At the MACE-MPA-0 (machine-learned potential) level, CuMg3O4 [C2/m, #12] (remark: without LO-TO splitting) shows a top optical phonon of 511 cm⁻¹.

At the MACE-MPA-0 (machine-learned potential) level, ScBi2GaO6 [R-3] (remark: without LO-TO splitting) shows a top optical phonon of 625 cm⁻¹.

At the DFT-PBEsol level, Al2GaBN4 [Pmm2, #25] (remark: without LO-TO splitting) shows a top optical phonon of 964 cm⁻¹.

At the DFT-PBE level, InAlP2 [P-4m2] (-0.5% biaxial strain in the (001) plane) (remark: without LO-TO splitting) shows a top optical phonon of 402 cm⁻¹.

According to DFT-PBE, TiTaRu2 [P4/mmm] (+2% uniaxial strain along [001]) (remark: without LO-TO splitting) has a top optical phonon of 269 cm⁻¹.

At the MACE-MPA-0 (machine-learned potential) level, Hg2SeTe [P-4m2] (on the lattice of Cd2SeTe) (remark: without LO-TO splitting) shows a top optical phonon of 131 cm⁻¹.

According to MACE-MPA-0 (machine-learned potential), NbSrBaO4 [I4mm, #107] (remark: without LO-TO splitting) has a top optical phonon of 502 cm⁻¹.

At the PET-OMat-S (machine-learned potential) level, a 2D slab of dibismuth tritelluride (remark: without LO-TO splitting) shows a top optical phonon of 137 cm⁻¹.

At the PET-OMat-S (machine-learned potential) level, Al3GaS6 [R3, #146] (remark: without LO-TO splitting) shows a top optical phonon of 382 cm⁻¹.

According to DFT-PBE, MoW [Cmme, #67] (-2% (010) biaxial strain) (remark: without LO-TO splitting) has a top optical phonon of 263 cm⁻¹.

At the DFT-PBEsol level, CsNiCl3-type cesium cadmium tribromide (+0.5% uniaxial strain parallel to [0001]) (remark: without LO-TO splitting) shows a top optical phonon of 182 cm⁻¹.

At the DFT-PBEsol level, Mg3GaN [Pm-3m] (remark: without LO-TO splitting) shows a top optical phonon of 498 cm⁻¹.

According to DFT (LDA), Ga2In2SeTe3 [Fmm2, #42] (remark: without LO-TO splitting) has a top optical phonon of 250 cm⁻¹.

At the DFT-PBEsol level, TiHfSn2O6 [I4mm, #107] (remark: without LO-TO splitting) shows a top optical phonon of 817 cm⁻¹.

According to optB88-vdW, 1T-tantalum(IV) selenide (-4.5% (0001) biaxial strain) (remark: without LO-TO splitting) has a top optical phonon of 274 cm⁻¹.

According to DFT (LDA), MoSiC2 [P63mc, #186] (remark: without LO-TO splitting) has a top optical phonon of 789 cm⁻¹.

At the DFT-PBE level, PtMg2Li [Fm-3m, #225] (-1% (111) biaxial strain) (remark: without LO-TO splitting) shows a top optical phonon of 368 cm⁻¹.

According to DFT-PBEsol, osmium(VI) oxide [Pm-3m, #221] (remark: without LO-TO splitting) has a top optical phonon of 766 cm⁻¹.

At the DFT-PBE level, Zn5S3SeTe [R3m, #160] (remark: without LO-TO splitting) shows a top optical phonon of 319 cm⁻¹.

According to DFT-PBEsol, Zn2SSe [P-4m2, #115] (remark: without LO-TO splitting) has a top optical phonon of 286 cm⁻¹.

At the DFT-PBEsol level, cubic barium metatitanate (-3% (001) biaxial strain) (remark: without LO-TO splitting) shows a top optical phonon of 517 cm⁻¹. In experiments on unstrained BaTiO3 (P4mm), the highest zone-centre phonon is 519 cm⁻¹ (polycrystal, Raman).

According to PET-OMat-S (machine-learned potential), ScRbO2 [R-3m, #166] (remark: without LO-TO splitting) has a top optical phonon of 501 cm⁻¹.

At the SevenNet-l3i5 (machine-learned potential) level, Ga4ZnCdO8 [F-43m, #216] (remark: without LO-TO splitting) shows a top optical phonon of 702 cm⁻¹.

According to PET-MAD-S 1.6 (machine-learned potential), Hf5C2Ge2Sn [R3m, #160] (remark: without LO-TO splitting) has a top optical phonon of 697 cm⁻¹.

At the PET-OMat-S+D3(BJ) (machine-learned potential) level, Ga2AlN3 [P-3m1, #164] (remark: without LO-TO splitting) shows a top optical phonon of 698 cm⁻¹.

According to PET-OMAD-S (machine-learned potential), SiGe [P3m1, #156] (-0.8% (0001) biaxial strain) (remark: without LO-TO splitting) has a top optical phonon of 484 cm⁻¹. As measured, Si0.5Ge0.5 (diamond-type random alloy, Fd-3m) has a highest zone-centre phonon of 490 cm⁻¹ (film, 300 K, Raman scattering).

At the DFT-PBE level, In2PSb [P-4m2, #115] (remark: without LO-TO splitting) shows a top optical phonon of 261 cm⁻¹.

At the MACE-MPA-0 (machine-learned potential) level, NbSi2C3 [P3m1, #156] (remark: without LO-TO splitting) shows a top optical phonon of 784 cm⁻¹.

At the PET-MAD-S 1.6 (machine-learned potential) level, AlInPAs [P3m1, #156] (+3% uniaxial strain parallel to [11-20]) (remark: without LO-TO splitting) shows a top optical phonon of 372 cm⁻¹.

According to rev-vdW-DF2, h-boron nitride (-1.5% uniaxial strain parallel to [0001]) (remark: without LO-TO splitting) has a top optical phonon of 1346 cm⁻¹. Measurements on unstrained BN (hexagonal, AA' stacking, P63/mmc) find a highest zone-centre phonon of 1366 cm⁻¹ (Raman spectroscopy).

At the MACE-MPA-0 (machine-learned potential) level, BiSnFeSr [I4/mmm, #139] (remark: without LO-TO splitting) shows a top optical phonon of 188 cm⁻¹.

At the Tersoff (force field) level, wurtzite gallium monoarsenide [P63mc, #186] (+3.6% [0001] uniaxial strain, lateral dimensions fixed) (remark: without LO-TO splitting) shows a top optical phonon of 334 cm⁻¹. In the lab, GaAs (P63mc) shows a highest zone-centre phonon of 267 cm⁻¹ (nanostructure, Raman scattering at room temperature).